Q: What does r2SCAN meta-GGA give for CdZnO2 (I-42d)?
A: The net spin moment is 0.00 μ_B/atom.

Q: What does DFT-LDA give for V8C7 (P4_332)?
A: The net spin moment is 0.00 μ_B/atom.

Task: estimate the r²SCAN+rVV10 result for SnZnCa (P6_3/mmc).
Answer: net spin moment 0.00 μ_B/atom

Q: What does r²SCAN+rVV10 give for AlMg2AgSe4 (I-42m)?
A: The net spin moment is 0.00 μ_B/atom.

Task: estimate the r2SCAN meta-GGA result for LuCaNaF6 (P3).
Answer: net spin moment 0.00 μ_B/atom

Q: What does HSE06+D3 give for zinc phosphorus triselenide (C2/m)?
A: The net spin moment is 0.00 μ_B/atom.

Q: What does r²SCAN+rVV10 give for SnAu2ZnTe3S (Cm)?
A: The net spin moment is 0.00 μ_B/atom.

Q: What does PBE0 give for indium niobate (P2/c)?
A: The net spin moment is 0.00 μ_B/atom.

Q: What does HSE06+D3 give for GeAsTe3 (P2_1/m)?
A: The net spin moment is 0.00 μ_B/atom.

Task: estimate the r2SCAN meta-GGA result for Zr6C5 (C2/m).
Answer: net spin moment 0.00 μ_B/atom

Q: What does r2SCAN meta-GGA give for LiSr2NiN2 (P42/mnm) (remark: the magnetic order is undecided)?
A: The net spin moment is 0.00 μ_B/atom.

Q: What does r2SCAN meta-GGA give for GaW31 (Fm-3m)?
A: The net spin moment is 0.00 μ_B/atom.

Task: estimate the r²SCAN+rVV10 result for SnZnSbP (I2_12_12_1).
Answer: net spin moment 0.00 μ_B/atom

Experiment gives Fe2PrGe2 (I4/mmm) a saturation moment per atom of 0.6 μB (in a saturating field, along c, 2 K, SQUID magnetisation at 55 kOe).
Q: What does r2SCAN meta-GGA give for Fe2PrGe2 (I4/mmm) (remark: 4f moments left out)?
A: The net spin moment is 1.08 μ_B/atom.

Task: estimate the r²SCAN+rVV10 result for C3O6N8 (P2_12_12).
Answer: net spin moment 0.00 μ_B/atom

Q: What does r2SCAN meta-GGA give for Ir6Sn5B2 (P-62m)?
A: The net spin moment is 0.00 μ_B/atom.

Q: What does r2SCAN meta-GGA give for ordered Ba0.5Sr0.5TiO3 (P4/mmm)?
A: The net spin moment is 0.00 μ_B/atom.

Task: estimate the r2SCAN meta-GGA result for InHg2CuSe4 (Cm).
Answer: net spin moment 0.00 μ_B/atom

Task: estimate the r2SCAN meta-GGA result for Sc4TeS2 (Cmcm).
Answer: net spin moment 0.00 μ_B/atom

Task: estimate the r2SCAN meta-GGA result for TlU3O9 (P6/mmm) (remark: the magnetic order is undecided).
Answer: net spin moment 0.08 μ_B/atom

Q: What does r2SCAN meta-GGA give for BaMn2Si2 (I4/mmm)?
A: The net spin moment is 0.00 μ_B/atom.

Task: estimate the r2SCAN meta-GGA result for Al7Ag5Ca (Imm2).
Answer: net spin moment 0.00 μ_B/atom

Q: What does r2SCAN meta-GGA give for calcium metavanadate (C2/m)?
A: The net spin moment is 0.00 μ_B/atom.

Q: What does r2SCAN meta-GGA give for AlTi6Si (P-6m2)?
A: The net spin moment is 0.00 μ_B/atom.